Sr2LaTaSe6 in R-3; PBEsol (remark: without LO-TO splitting); highest zone-center phonon 240 cm-1
CaLaAgS3 (calcium lanthanum silver sulfide) in P2_1/m; PET-OMat-S (machine-learned potential); lowest optical phonon at the zone centre (negative if imaginary) 52.01 cm⁻¹; mean lattice thermal conductivity at 300 K 1.311 W/(m K); mean lattice thermal conductivity at 300 K with a single isotope of each element 1.314 W/(m K)
Zn2STe in P-4m2; PBEsol; lowest optical phonon at the zone centre (negative if imaginary) 67.21 cm⁻¹
TiNb3Si8 (titanium niobium silicide) in Cm; MACE-MPA-0 (machine-learned potential); shear modulus (Hill average) 76.23 GPa; Young's modulus (Hill average) 198.7 GPa; highest zone-centre vibration of the computed cell 375.6 cm⁻¹; energy of mixing from NbSi2 and TiSi2 in the Cmcm structure -10.61 meV/atom; Poisson's ratio (Hill average) 0.303; longitudinal speed of sound in a polycrystal 7.231 km/s
KSnAlF6 (potassium tin aluminum fluoride) in P1; PET-MAD-S 1.6+D3(BJ) (machine-learned potential) (remark: doubtful); bulk modulus 28 GPa
Rb3WO3F3 in R3, +3% shear strain between [1-100] and [11-20]; PBEsol; static dielectric constant 8.0
SrC2 (strontium carbide) in P4_2/mnm; HSE06+BSE; binding energy of the lowest direct exciton 0.649 eV; refractive index at 589 nm with excitons 1.935
Y6AlGaSe4 (yttrium aluminum gallium selenide) in C2/m, +1% biaxial strain in the (001) plane; HSE06; calculated band gap 0.00 eV
NiSbO2 in C222_1, +1% uniaxial strain along [100]; PBEsol (remark: without LO-TO splitting); highest zone-center phonon 529 cm-1
AuInS2 (gold indium sulfide) in Pmn2_1; r2SCAN; density 6.159 g/cm³; mean distance to the nearest neighbour 2.421 Å; lattice constant a 4.067 Å; lattice constant b 8.693 Å; lattice constant c 5.733 Å; mean distance from the Au site to its 4 nearest neighbours 2.679 Å
Ta2NbRu in P4/mmm, -2.25% biaxial strain in the (100) plane, other dimensions held; HSE06; density of states within about 0.2 eV of the Fermi level 0.370 states/eV per atom; mean Fermi velocity 7.072 10⁵ m/s; energy relative to the unstrained cell 30.11 meV/atom; mean in-plane stress, positive in tension -13.82 GPa
ZrTiSe3Te in P3m1; r2SCAN+rVV10; volume 25.3 Å³/atom
intermetallic Pd4Zn2GaSn in P4/mmm; r2SCAN; density 10.26 g/cm³; mean distance to the nearest neighbour 2.668 Å; lattice constant a 4.288 Å; lattice constant c 6.556 Å; mean distance from the Ga site to its 8 nearest neighbours 2.637 Å
CdZn5SSe5 in Cm; Stillinger-Weber (force field); lowest optical phonon at the zone centre (negative if imaginary) 72.91 cm⁻¹
δ-tungsten mononitride in P-6m2, +1.5% shear strain between [0001] and [1-100]; HSE06; density of states within about 0.2 eV of the Fermi level 0.426 states/eV per atom; mean Fermi velocity 8.421 10⁵ m/s; energy relative to the unstrained cell 0.814 meV/atom; shear stress 1.940 GPa
CsGaH4 (cesium gallium hydride) in F-43m; r2SCAN; density 2.793 g/cm³; mean distance to the nearest neighbour 1.870 Å; lattice constant a 7.892 Å; mean distance from the Ga site to its 4 nearest neighbours 1.585 Å
Pb4SnS5 in R-3m; PBEsol; calculated band gap 0.00 eV [measured: Pb0.8Sn0.2S (alloy, Pnma): band gap = 1.22 eV (295 K, diffuse reflectance)]
orthorhombic indium vanadate, +1.6% uniaxial strain along [100], other dimensions held; DD-r2SCANH; calculated smallest direct gap 5.835 eV
GdPd2In in Immm; PBEsol; volume 19.1 Å³/atom [measured: GdPd2In (Fm-3m): volume = 19.27 Å³/atom (diffraction)]
Na2Li2HfO4 (sodium lithium hafnium oxide) in C2/m; PBEsol; lowest optical phonon at the zone centre (negative if imaginary) 139.1 cm⁻¹; mean electronic relative permittivity 3.223; mean lattice thermal conductivity at 300 K 8.982 W/(m K); mean lattice thermal conductivity at 300 K with a single isotope of each element 9.024 W/(m K); long-wavelength refractive index (mean over directions) 1.795
Al4PAs3 in Amm2; HSE06; calculated smallest direct gap 2.079 eV
Ta3C2P in P6_3/mmc, on the lattice of Zr3C2P; r2SCAN; density of states within about 0.4 eV of the Fermi level 0.521 states/eV per atom
Sn7C in Pmm2, -0.75% uniaxial strain along [001]; HSE06; calculated band gap 0.00 eV
Li2HgSiS2Se2 in C2; HSE06; calculated band gap 2.48 eV